DFT results

With revPBE+D3(BJ), we obtain for MgO in No. 225 a volume of 9 A^3/atom. When MgO (Fm-3m) is measured, the volume is 9.35 Å³/atom (300 K, diffraction).

Calculations on orthorhombic BaI2 in Pnma with PBE yield a volume of 44 A^3/atom. In the lab, it shows a volume of 42.18 Å³/atom (diffraction).

With PBE, we obtain for Fe12Co10ZnB6 in Fm-3m a volume of 10 A^3/atom.

Calculations on Ag6AuPd in No. 123 (-2.4% (001) biaxial strain) with LAK yield a volume of 19 A^3/atom.

Calculations on In6NP3Sb2 in No. 156 with r2SCAN yield a volume of 27 A^3/atom.

With PBE+U, we obtain for pyroxene MnCaGe2O6 a volume of 13 A^3/atom.

Calculations on SrBa2SeO6 in No. 225 with r2SCAN yield a volume of 15 A^3/atom.

Calculations on Mg2AgPt in Fm-3m (at 8 GPa) with PBEsol yield a volume of 15 A^3/atom.